Calculated properties

According to r2SCAN, IrCo6 (space group R-3m) has a largest atomic moment of 2.07 μB, a magnetisation of 1.79 T, a size of the spin polarisation at Fermi level of 55 % and a lead of parallel spins over the best other order of 44 meV per magnetic atom.

At the r2SCAN+U level, TcCrOF5 (space group P2/c) shows a largest atomic moment of 2.40 μB, a magnetisation of 0.00 T and a lead of parallel spins over the best other order of -144 meV per magnetic atom.

At the r2SCAN level, V2NbCaN5 (space group Cmcm) shows a largest atomic moment of 0.58 μB, a magnetisation of 0.16 T, a size of the spin polarisation at Fermi level of 78 % and a lead of parallel spins over the best other order of 6 meV per magnetic atom.

According to r2SCAN, Mn2Cu2C (space group P-3m1) (remark: the magnetic order is undecided) has a largest atomic moment of 2.59 μB, a magnetisation of 0.00 T, a size of the spin polarisation at Fermi level of 0.00 % and a lead of parallel spins over the best other order of -1.6 meV per magnetic atom.

According to r2SCAN+rVV10, VPtSbS6 (space group P21/m) has a largest atomic moment of 1.48 μB, a magnetisation of 0.00 T and a lead of parallel spins over the best other order of -96 meV per magnetic atom.

According to r2SCAN, FeNi3As8 (space group P2/m) has a largest atomic moment of 1.22 μB, a magnetisation of 0.00 T, a size of the spin polarisation at Fermi level of 0.00 % and a lead of parallel spins over the best other order of -30 meV per magnetic atom.

According to r2SCAN, AuSr3PO2 (space group P3m1) (remark: the magnetic order is undecided) has a largest atomic moment of 0.08 μB, a magnetisation of 0.01 T and a size of the spin polarisation at Fermi level of 5 %.

In the lab, MnF3 (monoclinic, C2/c) shows an ordered moment of 4 μB (for Mn, 4.2 K). At the r2SCAN+U+rVV10 level, manganese(III) fluoride (space group Pnma) shows a largest atomic moment of 3.30 μB, a magnetisation of 0.93 T and a lead of parallel spins over the best other order of 6.1 meV per magnetic atom.

At the r2SCAN+U level, FeSrP2O7 (space group P21/c) shows a largest atomic moment of 3.40 μB, a magnetisation of 0.00 T and a lead of parallel spins over the best other order of -1 meV per magnetic atom.

When CrGeTe3 (layered van der Waals crystal, ferromagnetic, R-3) is measured, the ordered moment is 3 μB (single crystal, for Cr, 10 K, magnetization). When CrGeTe3 (layered van der Waals honeycomb, R-3) is measured, the saturation moment per atom is 0.6 μB (single crystal, 2 K, isothermal magnetization). At the r2SCAN+rVV10 level, CrGeTe3 (space group Fdd2) shows a largest atomic moment of 3.22 μB, a magnetisation of 0.25 T and a lead of parallel spins over the best other order of 19 meV per magnetic atom.

According to r2SCAN+rVV10, Zr3O7 (space group Pmmn) has a largest atomic moment of 0.56 μB, a magnetisation of 0.00 T and a lead of parallel spins over the best other order of -13 meV per magnetic atom.

According to r2SCAN+rVV10, RuCrTe3 (space group Pmn21) (remark: the magnetic order is undecided) has a largest atomic moment of 3.83 μB, a magnetisation of 0.40 T and a size of the spin polarisation at Fermi level of 86 %.